Benchmark for Th2Ag (I4/mcm)

Lattice constant c: expt.: 5.84 Å (CuAl2 type); 5.854 Å (C16); 5.844 Å (diffraction) | calculated: DFT (r2SCAN) 5.809 Å
Superconducting temperature: expt.: 2.26 K | calculated: anisotropic Eliashberg theory in r2SCAN 3.9 K; anisotropic Eliashberg theory in PBEsol 3.1 K; isotropic Eliashberg theory in r2SCAN 3.9 K; isotropic Eliashberg theory in PBEsol 3.1 K
Band gap: expt.: 0 eV (a metal, no gap) | calculated: optB88-vdW 0.00 eV; DFT-PBE 0.00 eV; r2SCAN+D3(BJ)-ATM 0.00 eV; DFT (r2SCAN) 0.00 eV; r2SCAN+SOC 0.00 eV; DFT (LDA) 0.00 eV; DFT-PBEsol 0.00 eV; r2SCAN+rVV10 0.00 eV; BLYP 0.00 eV